Simulation summary

AgHg2AlS4 in I-42m by GGA-PBEsol → mean atomic volume 22.9 Å³ per atom
PtSe2 in Pnnm by PET-MAD-S 1.6 (machine-learned potential) (remark: doubtful: it relaxed to a cell whose proportions differ from the given one's by over 8%) → mean atomic volume 20.7 Å³ per atom [measured: PtSe2 (P-3m1): volume = 20.18 Å³/atom (diffraction)]